Simulation summary

crystal	space group	method	volume per atom [A^3/atom]	measured
MgZr12TlC6Te4	P-6	r²SCAN	18.3	-
Na7Li	P4/nmm	r²SCAN	35.6	-
Ti2FeCo3Ge2	Pn-3m	r²SCAN	12.2	-
NdBi15SbOSe10	Pm	r2SCAN+rVV10	30.6	-
Li2Te7	P-3m1	r2SCAN+D4	29.4	-
KMgAl3TiSi2O12	C2	r²SCAN	12.1	-
Rb2BaO2	P-3m1	r2SCAN+rVV10	24.2	-
GeWO4	Cmmm	r2SCAN+U	10.4	-
LuZrN2	P4/nmm	r²SCAN	12.6	-
Cu2GaBTe4	I-4	r2SCAN+rVV10	24.1	-
ScGaTeO6	P4_2nm	r2SCAN+rVV10	11.0	-
La2Pd5Si2	P4/mmm	r²SCAN	18.5	-
YHfRu2	Fm-3m	r²SCAN	18.0	-
α-Sr2VO4	I4/mmm	SCAN	12.9	volume = 13.22 Å³/atom (diffraction)
Y4PtS2	Cmcm	r²SCAN	23.8	-
AgBiS2	R-3m	r2SCAN+rVV10	22.5	AgBiS2 (P-3m1): volume = 22.79 Å³/atom (diffraction)
CaTaO2N	P212121	HSE06+D3	11.9	-
Na2TlInSeS3	R3m	r²SCAN	22.3	-
Ba2SrNiNb2O9	P-3m1	r²SCAN	13.3	-
Ca3Ge2S2	R-3m	r²SCAN	23.0	-
BiAs	R3m	r2SCAN+rVV10	27.9	-
CuTa15Si6N24	P-62m	r²SCAN	11.0	-
LiZn2BS4	I-4	HSE06	17.2	-
CsPt4Si4	I4/m	r²SCAN	18.8	-
Zr2N2Se	Immm	HSE06	17.8	-
Ga4SeS3	P-3m1	HSE06	25.9	-
EuAl35ON35	P3m1	r²SCAN	10.6	-
Sr2InMoO5N	Cmc21	r²SCAN	16.6	-
Cu5InSi2Se8	P1	r2SCANh	21.7	-
K3MoO5	P4/nmm	r2SCAN+U	20.3	-
CrIr3	Pm-3m	r²SCAN	13.8	-
alpha-NaOH	Cmcm	r2SCAN+rVV10	10.2	NaOH (P21/m): volume = 10.98 Å³/atom (diffraction)